Simulation summary

According to rev-vdW-DF2, NbMoS3Se (P3m1, No. 156) has a density of states within about 0.2 eV of the Fermi level of 0.467 states/eV per atom.

At the DFT-PBEsol level, Mg3Cd4SeTe6 (Cm) shows a formation energy of -0.60 eV/atom.

At the PBE+D3(BJ) level, AlBP2 (P3m1, No. 156) shows a volume of 14.0 Å³/atom.

According to WC, L12 TiPt3 (Pm-3m, No. 221) (+0.5% biaxial strain in the (110) plane) has a mean Fermi velocity of 2.761 10⁵ m/s.

According to DFT-PBE, Mn2Co3Ni3 (P-4m2, No. 115) has a density of states within about 0.2 eV of the Fermi level of 1.347 states/eV per atom, a spin polarisation near the Fermi level of 20.53 % and a largest spin moment on one atom of 2.611 μB.

According to DFT-PBEsol, MnS (P63/mmc, No. 194) (remark: not the ground state; doubtful) has a mean Fermi velocity of 3.439 10⁵ m/s.

According to PET-OMat-S (machine-learned potential), Ni2AgCu3 (Pm, No. 6) (+1.2% biaxial strain in the (001) plane) has an energy relative to the unstrained cell of 3.002 meV/atom and a mean in-plane stress, positive in tension of 3.147 GPa.

According to WC, BiSbS3 (C2, No. 5) has a calculated band gap of 0.53 eV.

In the lab, CdSe (P63mc) at ambient pressure shows a volume of 28.05 Å³/atom (diffraction). At the PBEsol+D3(BJ) level, zinc-blende CdSe (at 6 GPa) shows a volume of 25.0 Å³/atom.

According to MACE-MPA-0 (machine-learned potential), WNi3GeSi3 (Pm, No. 6) (remark: doubtful: it relaxed to a cell whose proportions differ from the given one's by over 8%) has a volume of 13.3 Å³/atom.

At the DFT-HSE06 level, SrHfS3 (P3m1, No. 156) shows a calculated band gap of 2.16 eV.

According to DFT-PBEsol, AgCuIn4 (I422, No. 97) (-3% biaxial strain in the (110) plane) has a lattice constant a of 6.773 Å, a lattice constant c of 5.184 Å, a density of 8.821 g/cm³, a mean distance to the nearest neighbour of 2.775 Å, a shortest distance from Cu to its first shell of neighbours of 2.592 Å and a longest distance from Cu to its first shell of neighbours of 2.909 Å.

At the DFT-PBE level, TaNb3CN3 (Pmm2, No. 25) (+1% uniaxial strain along [001]) shows a density of states within about 0.2 eV of the Fermi level of 0.377 states/eV per atom, an energy relative to the unstrained cell of 1.572 meV/atom and a uniaxial stress, positive in tension of 4.391 GPa.

According to MACE-MPA-0 (machine-learned potential), Ta3NbO10 (Pm, No. 6) (remark: doubtful) has a volume of 14.3 Å³/atom.

At the DFT-PBE level, W4MoN5 (P-6m2) (+1% uniaxial strain along [0001]) shows a density of states within about 0.2 eV of the Fermi level of 0.567 states/eV per atom.

According to DFT-PBE, Zn3GeO4 (Cm, No. 8) (at 8 GPa) has a volume of 12.2 Å³/atom.